Simulation summary

* HfPtO4 (No. 65), started as P2/m: sX-LDA calculated band-gap energy 2.09 eV
* ordered CaZr0.5Ti0.5O3 (No. 123): LDA+U calculated band-gap energy 1.98 eV
* KCO2H (Cmcm): mBJ calculated band-gap energy 6.64 eV
* rhombohedral AgBiSe2 (R-3m): MN12-L calculated band-gap energy 0.54 eV [measured: AgBiSe2 (P-3m1): band gap 0.6 eV (at an unstated temperature)]
* NaLi2AgI4 (No. 39): HSE06 hybrid DFT calculated band-gap energy 4.01 eV
* PdAuAl2 (No. 123): r2SCAN+rVV10 calculated band-gap energy 0.00 eV
* ZnNi5 (No. 65), on the lattice of MgNi5: r2SCAN meta-GGA calculated band-gap energy 0.00 eV
* V5S4 (No. 87), -0.5% uniaxial strain along [001]: DFT (PBEsol) calculated band-gap energy 0.00 eV
* Pd6PbSb (Cm): TM calculated band-gap energy 0.00 eV
* C10H10Cl4N2Pt (No. 12), at 3 GPa: r2SCAN+D3(BJ) calculated band-gap energy 1.12 eV
* Ag6GeSO8 (No. 141): DFT (PBEsol) calculated band-gap energy 0.00 eV
* TlSeO2F (No. 11), on the lattice of KSeO2F: DFT (PBEsol) calculated band-gap energy 2.18 eV
* TaCu2 (No. 139): HSEsol calculated band-gap energy 0.00 eV
* Mn2CuCd (No. 216): MVS calculated band-gap energy 0.00 eV
* TiTa (Pmmn): DFT (PBEsol) calculated band-gap energy 0.00 eV
* Hf4NbS8Te2 (No. 156), +1% uniaxial strain along [11-20]: rVV10 calculated band-gap energy 0.00 eV
* Y2C electride (R-3m): HSEsol calculated band-gap energy 0.00 eV [measured: band gap 0 eV (metallic, no gap)]
* As2SSe2 (C2/m), at 2 GPa: vdW-DF-cx calculated band-gap energy 0.50 eV [measured: As2SSe2 (amorphous) at ambient pressure: optical gap 1.94 eV]
* MgSiO3 (magnesium metasilicate) (No. 61), +3% shear strain between [010] and [001]: DSH calculated band-gap energy 8.79 eV [measured: unstrained MgSiO3 (enstatite, Pbca): band gap 8.8 eV (300 K, normal-incidence specular reflectance)]
* C10H15N3O8 (No. 1), at 2 GPa: DD-RSH-CAM calculated band-gap energy 7.82 eV
* W2Pt4Ni3 (No. 12), +2.4% uniaxial strain along [100]: HISS calculated band-gap energy 0.00 eV
* C4H4N8O2 (No. 14), at 6 GPa: HSE06+D3(BJ) calculated band-gap energy 3.20 eV
* HfCo8 (I4/mmm), spins ferromagnetic: DFT (PBEsol) calculated band-gap energy 0.00 eV
* L10 iron platinum (No. 123), at 2 GPa: HSE03 calculated band-gap energy 0.00 eV